Simulation summary

- Al3TiRh4 (P4/mmm): PBEsol density of states within about 0.2 eV of the Fermi energy 0.534 states/eV per atom, VRH shear modulus G 70.87 GPa, Hill Young's modulus EH 191.4 GPa, elastic constant C11 340.1 GPa, elastic constant C12 120.0 GPa, elastic constant C13 181.4 GPa
- CsVTe3 (C222_1): rev-vdW-DF2 density of states within about 0.2 eV of the Fermi energy 0.318 states/eV per atom
- BaCaAg2Te2F2 (P4mm): AM05 CBM effective mass 0.22 m₀
- YSc5Al4 (P4/mmm): LDA (remark: doubtful: it includes the strain energy of another functional's geometry) E_f -0.4 eV per atom
- YCu4Al2 (I4/mmm): PBEsol cell volume per atom 15 Å3/atom
- HfNi2B2 (I4/mmm): LDA density of states within about 0.2 eV of the Fermi energy 0.541 states/eV per atom
- AlGa2N3 (Imm2): LDA cell volume per atom 11 Å3/atom
- MnP-type NiSi, +2% strain along [100], no Poisson relaxation: PBEsol density of states within about 0.2 eV of the Fermi energy 0.248 states/eV per atom, strain energy 4.400 meV per atom, uniaxial stress (+ tensile, − compressive) 5.963 GPa
- L12 TiPd3, -3% strain applied along the [111] axis: r2SCAN cell volume per atom 15 Å3/atom; vs expt.: unstrained TiPd3 (Pm-3m): volume = 13.94 Å³/atom (diffraction)
- MgZrIrIn (F-43m), +1.5% strain applied along the [110] axis: HISS theoretical smallest valence-to-conduction band gap at the same k-point 1.932 eV
- SnSeTe (P-3m1): rev-vdW-DF2 cell volume per atom 29 Å3/atom
- half-Heusler HfIrSb: SCAN cell volume per atom 20 Å3/atom
- InBSb2 (P-4m2): PET-MAD-S 1.6 (machine-learned potential) bulk modulus K 62 GPa
- CdPt5Sb (P4/mmm): HSE12 (remark: without LO-TO splitting) highest optical phonon frequency at Γ 212 cm-1
- B5P2AsBi2 (C2), at p = 20 GPa: r2SCAN+D3(BJ) ε∞ (isotropic average) 11.38, n∞ (orientational average) 3.374
- HfZrRu2As2 (P-4m2): r2SCAN (remark: without LO-TO splitting) highest optical phonon frequency at Γ 220 cm-1